{"compound": "orthorhombic TaNb2CN2", "space_group": "Amm2", "method": "r²SCAN", "density of states within about 0.2 eV of the Fermi level [states/eV per atom]": 0.448, "Drude plasma energy (mean over directions) [eV]": 3.731, "resistivity times mean free path, ρλ (mean over directions) [10⁻¹⁶ Ω m²]": 13.51}
{"compound": "cubic K2HfRuO6", "space_group": "Fm-3m", "method": "r²SCAN", "remark": "doubtful: the cells may be in different spin or electronic states, so their differences needn't come from the stated change", "density of states within about 0.2 eV of the Fermi level [states/eV per atom]": 0.341}
{"compound": "tetragonal ZrGaAl", "space_group": "P4/nmm", "method": "HSE06", "density of states within about 0.2 eV of the Fermi level [states/eV per atom]": 0.339}
{"compound": "Nb4CN", "space_group": "Cmmm", "system": "on the lattice of Hf4CN", "method": "LDA (VWN)", "density of states within about 0.2 eV of the Fermi level [states/eV per atom]": 0.774}
{"compound": "NiAs-type TiSe", "space_group": "P63/mmc", "system": "+2% biaxial strain in the (11-20) plane", "method": "rVV10", "density of states within about 0.2 eV of the Fermi level [states/eV per atom]": 0.653, "energy relative to the unstrained cell [meV/atom]": 8.296, "mean in-plane stress, positive in tension [GPa]": 3.890}
{"compound": "orthorhombic AgInSb", "space_group": "Ima2", "method": "AM05", "density of states within about 0.2 eV of the Fermi level [states/eV per atom]": 0.419}
{"compound": "Ta2MoLi", "space_group": "P4/mmm", "system": "on the lattice of Ta2MoZn", "method": "WC", "density of states within about 0.2 eV of the Fermi level [states/eV per atom]": 0.824, "mean Fermi velocity [10⁵ m/s]": 3.678}
{"compound": "CdSc2ZrO", "space_group": "P4/mmm", "system": "on the lattice of MgSc2ZrO", "method": "HSE06", "density of states within about 0.2 eV of the Fermi level [states/eV per atom]": 0.481}
{"compound": "cubic ScPdNiGa", "space_group": "F-43m", "system": "on the lattice of TiPdNiGa", "method": "r²SCAN", "density of states within about 0.2 eV of the Fermi level [states/eV per atom]": 0.499, "mean Fermi velocity [10⁵ m/s]": 5.688, "largest spin moment on one atom [μB]": 0.000}
{"compound": "hexagonal Rh4CuAl5", "space_group": "P-6m2", "system": "on the lattice of Ag4CuAl5", "method": "MS-PBEl", "density of states within about 0.2 eV of the Fermi level [states/eV per atom]": 0.649}
{"compound": "Ti3RhNi2", "space_group": "P4/mmm", "method": "WC", "density of states within about 0.2 eV of the Fermi level [states/eV per atom]": 1.256}
{"compound": "monoclinic HfTa2Nb2", "space_group": "C2/m", "system": "on the lattice of TiTa2Nb2", "method": "r2SCAN+SOC", "density of states within about 0.2 eV of the Fermi level [states/eV per atom]": 1.331}
{"compound": "tetragonal AlLa2Y", "space_group": "P4/mmm", "system": "on the lattice of MgLa2Y", "method": "OFR2", "density of states within about 0.2 eV of the Fermi level [states/eV per atom]": 1.528, "mean Fermi velocity [10⁵ m/s]": 2.578}
{"compound": "W3V2C5", "space_group": "P-6m2", "method": "r²SCAN", "density of states within about 0.2 eV of the Fermi level [states/eV per atom]": 0.508}
{"compound": "GaSb3As4", "space_group": "P-3m1", "method": "r²SCAN", "density of states within about 0.2 eV of the Fermi level [states/eV per atom]": 0.368}
{"compound": "orthorhombic La3YBi4", "space_group": "Cmmm", "system": "+4.5% shear strain between [100] and [001]", "method": "r²SCAN", "density of states within about 0.2 eV of the Fermi level [states/eV per atom]": 0.089, "energy relative to the unstrained cell [meV/atom]": 12.32, "shear stress [GPa]": 2.470}
{"compound": "hexagonal Nb4ZnAlC2", "space_group": "P-6m2", "method": "r²SCAN", "density of states within about 0.2 eV of the Fermi level [states/eV per atom]": 0.454}
{"compound": "trigonal SrIrRhO6", "space_group": "P312", "method": "r²SCAN", "density of states within about 0.2 eV of the Fermi level [states/eV per atom]": 0.460, "spin polarisation near the Fermi level [%]": 78.10, "elastic constant C11 [GPa]": 147.7, "elastic constant C12 [GPa]": 197.6, "elastic constant C13 [GPa]": 62.92, "elastic constant C33 [GPa]": 97.09}
{"compound": "D03 Fe3Ga", "experiment": "ordered moment 1.7 μB (for Fe)", "method": "rMS-RPBEl", "density of states within about 0.2 eV of the Fermi level [states/eV per atom]": 1.056, "mean Fermi velocity [10⁵ m/s]": 2.604, "spin polarisation near the Fermi level [%]": -59.37, "largest spin moment on one atom [μB]": 2.410}
{"compound": "tetragonal In (indium)", "space_group": "I4/mmm", "method": "HSE03", "density of states within about 0.2 eV of the Fermi level [states/eV per atom]": 0.389, "mean Fermi velocity [10⁵ m/s]": 17.19}
{"compound": "AgBTe2", "space_group": "C2/m", "method": "r2SCAN+D3(BJ)", "density of states within about 0.2 eV of the Fermi level [states/eV per atom]": 0.275}
{"compound": "trigonal Ru2Al3", "space_group": "P-3m1", "method": "LDA", "density of states within about 0.2 eV of the Fermi level [states/eV per atom]": 0.378}
{"compound": "Ti2WRh", "space_group": "P4/mmm", "method": "BLYP", "density of states within about 0.2 eV of the Fermi level [states/eV per atom]": 0.733, "mean Fermi velocity [10⁵ m/s]": 3.457}
{"compound": "rhombohedral Ta2Nb2C3", "space_group": "R3m", "method": "LDA", "density of states within about 0.2 eV of the Fermi level [states/eV per atom]": 0.393}